alpha-antimony trioxide, (001) in-plane biaxial strain of +1% | rev-vdW-DF2 | volume 17.3 Å3/atom [experiment: unstrained Sb2O3 (Fd-3m): volume = 17.17 Å³/atom (diffraction)]
orthorhombic In1 N4 Sc1 Y2 (space group Cccm) | PET-OMat-S+D3(BJ) (machine-learned potential) | volume 13.2 Å3/atom
Ba2RuTaO6 (space group P4/mmm) | MACE-MPA-0 (machine-learned potential) | volume 14.0 Å3/atom
K3FeF6 (space group Fm-3m) | PBEsol | volume 17.0 Å3/atom
α-Sr3P2O8 (space group R-3m), -0.8% biaxial strain in the (0001) plane | LDA | volume 12.1 Å3/atom [experiment: unstrained Sr3P2O8 (R-3m): volume = 12.76 Å³/atom (300 K, diffraction)]
L12 Fe3Pt (space group Pm-3m) | PBE | volume 13.0 Å3/atom [experiment: volume = 12.97 Å³/atom (diffraction)]
B2 AuZn, (001) in-plane biaxial strain of -1% | PBEsol | volume 15.3 Å3/atom [experiment: unstrained AuZn (Pm-3m): volume = 16.23 Å³/atom (diffraction)]
monoclinic In2 N7 Sc5 (space group C2/m), (010) in-plane biaxial strain of +0.8% | PBEsol | volume 11.7 Å3/atom
tetragonal Co6 Ge1 Si1 (space group P4/mmm) | PBE | volume 11.0 Å3/atom
monoclinic Pb1 Ru2 Si1 (space group P2_1) | PBEsol | volume 15.9 Å3/atom
cubic In1 Si1 (space group Fm-3m) | PBEsol | volume 21.4 Å3/atom
trigonal Cd1 O2 Zn1 (space group P3m1) | SevenNet-0+D3(BJ) (machine-learned potential) | volume 14.3 Å3/atom
tetragonal Li2 S4 Sn1 Sr1 (space group I-42m) | r2SCAN | volume 22.4 Å3/atom [experiment: volume = 21.94 Å³/atom (296 K, diffraction)]
orthorhombic Fe1 Ni1 Pd1 Pt1 (space group Pmmm), under uniaxial strain of +2% in the [001] direction | EAM (force field) | volume 12.9 Å3/atom
Gd2Au2GaP (space group P-6m2) | PBEsol | volume 20.5 Å3/atom
hexagonal C2 Dy1 Mn8 Tb1 (space group P6/mmm) | PBE | volume 13.0 Å3/atom
tetragonal N2 Nb1 Ti1 (space group P4/mmm), (001) in-plane biaxial strain of +0.75% | PBEsol | volume 10.2 Å3/atom
monoclinic C3 Hf2 Ta1 (space group C2/m), C2/m chemical order, 44% hetero-pairs | PBEsol | volume 11.8 Å3/atom
wurtzite aluminum antimonide, (0001) in-plane biaxial strain of +0.75% | CHGNet 0.3.0+D3(BJ) (machine-learned potential) | volume 28.9 Å3/atom [experiment: unstrained AlSb (F-43m): volume = 28.86 Å³/atom (diffraction)]
tetragonal Cu1 Na1 Se1 (space group P4/nmm) | LDA | volume 17.6 Å3/atom [experiment: volume = 19.11 Å³/atom (diffraction)]
Ta3Nb (space group Cmmm) | PET-MAD-S 1.6 (machine-learned potential) | volume 18.2 Å3/atom
Fe3MnPtNi (space group P3m1) | LDA | volume 11.4 Å3/atom
Ga3PAs2 (space group P3m1) | GFN1-xTB (tight binding) | volume 23.5 Å3/atom
tetragonal Al1 Ga2 N4 Sb1 (space group P-42m) | PET-OMat-S (machine-learned potential) | volume 13.2 Å3/atom
B20 ruthenium monosilicide | PBE | volume 13.3 Å3/atom
palladium (Pd) | PBE | volume 15.3 Å3/atom [experiment: volume = 14.71 Å³/atom (diffraction)]
orthorhombic Ag1 Mo1 (space group Cmmm), under uniaxial strain of -1.5% in the [100] direction | PET-OMAD-S (machine-learned potential) | volume 15.7 Å3/atom
tetragonal Hf2 O8 Ti1 Zr1 (space group P-4m2), at a pressure of 6 GPa | PBE | volume 10.7 Å3/atom
monoclinic In6 Se7 (space group P2_1/m), under uniaxial strain of +2% in the [100] direction | PBEsol | volume 25.5 Å3/atom [experiment: unstrained In6 Se7 (P21): volume = 25.55 Å³/atom (diffraction)]
monoclinic Ge1 In4 O8 (space group C2/m) | PBE | volume 14.1 Å3/atom
monoclinic Cd8 S2 Se3 Te3 (space group Pm) | Stillinger-Weber (force field) | volume 29.1 Å3/atom
Tl3ClBr2 (space group P-6m2) | r2SCAN | volume 35.6 Å3/atom